Computed values

Crystal & Symmetry & Case & Functional & Remark & Volume per atom [A^3/atom] & lab value \\
\hline
AlIn3N2As2 & Pmm2 & - & PET-OMAD-S (machine-learned potential) & - & 19.6 & - \\
L12 Pt3Fe & - & - & r2SCAN & not the ground state & 14.7 & volume 14.42 Å³/atom (diffraction) \\
Sc4S & Cmce & - & PBEsol & - & 22.2 & - \\
NiPd2PtGe4 & Pm & under uniaxial strain of +1.5% in the [001] direction & PET-OMat-S (machine-learned potential) & - & 16.1 & - \\